Calculated properties

wurtzite InP [P63mc], -1% biaxial strain in the (0001) plane; DFT-PBE; theoretical band gap Eg 0.77 eV; vs observed: InP (P63mc): band gap = 1.42 eV (nanostructure, 300 K, photoluminescence)
Ti7NbC4 [R3m], +2.4% biaxial strain in the (10-10) plane; WC; theoretical band gap Eg 0.00 eV
ordered Cd0.5Zn0.5WO4 [P2], +1.6% uniaxial strain along [001]; HSE06@PBE; theoretical band gap Eg 4.68 eV
ordered Sn0.5Si0.5O2 [P2]; HSE06@PBE; theoretical band gap Eg 4.26 eV
WTeO6 [P4mm]; DFT-HSE06; theoretical band gap Eg 1.86 eV
TiAsCl [P3m1], +1% biaxial strain in the (0001) plane, other dimensions held; PBE+D3(BJ); theoretical band gap Eg 0.62 eV
Ti2PbSnO6 [R-3]; DFT-PBEsol; theoretical band gap Eg 1.82 eV
3C-SiC [F-43m], at 2.5 GPa; GW (G₀W₀@PBE); theoretical band gap Eg 2.23 eV; vs observed: SiC (β (cubic, 3C), F-43m) at ambient pressure: band gap = 2.3 eV
ordered Ta0.5Nb0.5Ru [P4mm], +4.5% biaxial strain in the (110) plane; DFT-PBEsol; theoretical band gap Eg 0.00 eV
ordered ZrS1.5Se0.5 [P3m1]; DFT (LDA); theoretical band gap Eg 0.26 eV
In4GaAlN6 [P3m1]; DFT-PBE (remark: doubtful: the gap is so narrow that the bands may be crossed or inverted); theoretical band gap Eg 0.08 eV
LaLuO3 [P3m1]; HSE03; theoretical band gap Eg 5.48 eV; vs observed: LaLuO3 (Pnma): optical gap = 5.6 eV (at an unstated temperature, on a single crystal)
BaCoF4 [Cmc2_1], +1% biaxial strain in the (001) plane; DFT (LDA); theoretical band gap Eg 0.00 eV
hexagonal La2O3 [P-3m1], -0.75% uniaxial strain along [1-100]; DFT-PBEsol; theoretical band gap Eg 3.78 eV; vs observed: unstrained La2O3 (P-3m1): band gap = 5.5 eV
ordered In0.5Ga0.5Se0.25Te0.75 [Fmm2], at 1.5 GPa; DFT-PBEsol; theoretical band gap Eg 0.00 eV
WZr2TiSi4 [Pm]; rVV10; theoretical band gap Eg 0.00 eV
Au4In7Sn [P-43m]; DFT (LDA); theoretical band gap Eg 0.00 eV
InN [F-43m]; HSEsol; theoretical band gap Eg 0.31 eV; vs observed: band gap = 0.61 eV (zincblende, direct)
ordered In0.5Ga0.25Al0.25N [Pc]; HSE06@PBE; theoretical band gap Eg 1.99 eV
cubic perovskite KNbO3, -1% biaxial strain in the (001) plane; GW (G₀W₀@LDA); theoretical band gap Eg 2.63 eV
Ni2TeCS2 [P2_1], +1% biaxial strain in the (001) plane; DFT-PBE; theoretical band gap Eg 0.00 eV
alpha-KHF2 [I4/mcm], -0.75% uniaxial strain along [100]; HSE06@PBE; theoretical band gap Eg 9.11 eV
ordered Mg0.5Zn0.5Te [P3m1], +1.5% biaxial strain in the (11-20) plane; HSE06@PBE; theoretical band gap Eg 2.02 eV
CrOCl, free-standing 2D crystal, +0.8% biaxial strain in its plane; revPBE; theoretical band gap Eg 0.98 eV